Task: estimate the GGA-PBEsol result for Au4Ag5Sn3 (space group P3m1, no. 156) (+1.2% equibiaxial strain in (0001)).
Answer: mean atomic volume 19 A^3/atom

Q: What does SevenNet-0 (machine-learned potential) give for IrNi3Si4 (space group Pm, no. 6) (+1.5% equibiaxial strain in (010))?
A: The mean atomic volume is 13 A^3/atom.

Task: estimate the PET-OMat-S (machine-learned potential) result for Hf2Nb2TiC5 (space group I4mm) (at 4 GPa).
Answer: mean atomic volume 11 A^3/atom

Task: estimate the r2SCAN+D3(BJ) result for AuBr (space group P42/ncm) (+2.4% biaxial strain in the (001) plane).
Answer: mean atomic volume 28 A^3/atom
As measured, unstrained AuBr (P42/ncm) has a volume of 28.02 Å³/atom (diffraction).